Simulation summary

Experimentally, ZrSi2 (Cmcm) has a formation enthalpy of -159.4 kJ/mol (orthorhombic, 298 K). Calculations on C49 zirconium disilicide with r2SCAN meta-GGA yield a formation energy from the elements of -0.66 eV/atom.
With DFT (PBEsol), we obtain for CdZn3S2Se2 (Cmm2) a hole effective mass (harmonic mean over directions) of 0.274 mₑ.
Calculations on zinc metasilicate (Cm) with HSE06 hybrid DFT yield a calculated direct gap Eg,dir of 2.797 eV.
With PET-OMat-S (machine-learned potential), we obtain for Al3SbAs2 (P3m1) (+4.5% shear strain between [11-20] and [1-100]) a wavenumber of the lowest-lying optical phonon at the Brillouin zone centre (negative if imaginary) of 50.70 1/cm.
Calculations on a sheet of AgBP2S6 with r2SCAN+rVV10 (remark: without LO-TO splitting) yield a maximum zone-center phonon frequency (no LO-TO splitting) of 665 1/cm.
In experiments on AuTi3 (Pm-3m), the volume is 17.83 Å³/atom (diffraction). Calculations on alpha-AuTi3 (Pm-3m) with r2SCAN meta-GGA yield a volume of 16.7 A^3/atom.
Calculations on hcp aluminum with DFT (PBEsol) (remark: without LO-TO splitting) yield a maximum zone-center phonon frequency (no LO-TO splitting) of 319 1/cm.
Measurements on unstrained SbSBr (Pnma) find a band gap of 2.2 eV. With GLLB-SC, we obtain for antimony sulfobromide (Pnma) (+2.25% biaxial strain in the (001) plane, other dimensions held) a calculated direct gap Eg,dir of 2.980 eV.
Calculations on PtCaO2 (R-3m) with DFT (PBEsol) yield a volume of 14.9 A^3/atom.
Calculations on LiCaGaAs2 (P3m1) with r2SCAN0 yield a calculated direct gap Eg,dir of 1.141 eV.
With DFT (PBEsol), we obtain for GeSi3C4 (P3m1) (on the lattice of PbSi3C4) a G_Hill of 150.3 GPa, a Young's modulus E in the Hill approximation of 324.6 GPa, a single-crystal elastic constant C11 of 354.2 GPa, a single-crystal elastic constant C12 of 39.89 GPa and a single-crystal elastic constant C13 of 3.64 GPa.
As measured, AgP2 (P21/c) has a volume of 18.76 Å³/atom (diffraction). With PBE+D4, we obtain for silver diphosphide (P21/c) a volume of 18.4 A^3/atom.
With GFN1-xTB (tight binding), we obtain for ZrTi3O8 (C2/m) (+2% biaxial strain in the (001) plane) a strain energy per atom of 5.828 meV atom⁻¹ and a mean in-plane stress σ∥ (positive = tensile) of 4.814 GPa.
Calculations on Ta2NbP3 (P-6) with revPBE yield a wavenumber of the lowest-lying optical phonon at the Brillouin zone centre (negative if imaginary) of 33.80 1/cm.
With r2SCAN meta-GGA, we obtain for GeSi3O8 (C2) (+1.6% uniaxial strain along [010], other dimensions held) an average nearest-neighbor distance of 1.626 Å, a shortest O–neighbor distance in the first coordination shell of 1.611 Å and a longest O–X distance (X = first-shell neighbor) of 1.739 Å.
Calculations on GeSi2O6 (C222) (+1.6% biaxial strain in the (010) plane) with MS2 yield a calculated direct gap Eg,dir of 4.770 eV.
When unstrained SnSe2 (CdI2 type, P-3m1) is measured, the band gap is 1.03 eV (single crystal, 77 K, indirect, forbidden transitions, phonon energy ignored, optical absorption edge). With PW91, we obtain for 1T-tin(IV) selenide (P-3m1) (-1% biaxial strain in the (0001) plane) a calculated bandgap of 0.39 eV.
With PET-OMat-S (machine-learned potential), we obtain for AgScO2 (R-3m) (on the lattice of KScO2) (remark: without LO-TO splitting) a maximum zone-center phonon frequency (no LO-TO splitting) of 470 1/cm.
Calculations on Zr4CN3 (Cmmm) (-1% uniaxial strain along [001]) with PET-OMAD-S (machine-learned potential) yield a volume of 12.0 A^3/atom.
Calculations on AuAl2Bi2 (C2/c) (+0.5% uniaxial strain along [001]) with MACE-MPA-0 (machine-learned potential) yield a strain energy per atom of 0.056 meV atom⁻¹ and a uniaxial stress (tension positive) of 0.150 GPa.
When AlTaO4 (C2/m) is measured, the volume is 11.73 Å³/atom (diffraction). Calculations on aluminium tantalate (P-4m2) with DFT (PBE) yield a volume of 10.1 A^3/atom.
With DFT (PBEsol), we obtain for Ge2Bi2SeTe4 (Cm) an average Bi-site bond length (6 nearest neighbors) of 3.070 Å.
With PET-OMAD-S (machine-learned potential), we obtain for a 2D slab of Bi5SbS9 (+2% biaxial strain in its plane) a strain energy per atom of 5.115 meV atom⁻¹ and an avg. in-plane σ2D (tension > 0) of 1.441 N/m.
In the lab, unstrained BAs (zinc blende, F-43m) shows a highest zone-centre phonon of 698 cm⁻¹ (single crystal, 294 K, Raman spectroscopy). With DFT (PBE), we obtain for w-boron arsenide (-2% biaxial strain in the (0001) plane) (remark: without LO-TO splitting) a maximum zone-center phonon frequency (no LO-TO splitting) of 711 1/cm.